First-principles data

Formula, Space group, System, observed, Theory, Result
Ce3Co7P5, I-4m2, -, -, PBE, density 7.58 g/cm³; cohesive energy 5.29 eV/atom; states at Fermi level 0.69 per eV per atom
CsAlTi2O6, "C2/c, no. 15", -, -, r2SCAN+rVV10, bulk modulus 86 GPa
Cs3HgMn2Cl9, "R-3m, no. 166", -, -, r2SCAN+U+rVV10, magnetic moment 0.00 μB/atom
ahrensite (Fe2SiO4), -, -, "shear modulus 73.6 GPa (ultrasonic interferometry); Fe2SiO4 (Pnma): Young's modulus 141 GPa (296 K, from the bulk modulus and Poisson's ratio measured by Chung)", r2SCAN+U, shear modulus 66 GPa; Young's modulus 178 GPa
ZrNi12B6, "R-3m, no. 166", -, -, PBE, magnetic moment 0.00 μB/atom
Cr5CoB4, "P4/m, no. 83", NM calculation, -, PBE, formation energy -0.42 eV/atom
Re3Al, "Pm-3n, no. 223", -, -, PBE, magnetic moment 0.00 μB/atom
DyPt2In, "P6_3/mmc, no. 194", -, -, PBE, bulk modulus 123 GPa
ScMgPd, "P-62m, no. 189", -, -, PBE, formation energy -0.61 eV/atom
GdNi2Ir3, "P6/mmm, no. 191", -, -, r2SCAN, bulk modulus 226 GPa
CoIrGe2, "Pmn2_1, no. 31", -, -, r2SCAN, largest atomic moment 0.93 μB; size of the spin polarisation at Fermi level 0.0 %
Ca2AuBi, "P2_1/m, no. 11", -, -, r2SCAN+rVV10, formation energy -0.95 eV/atom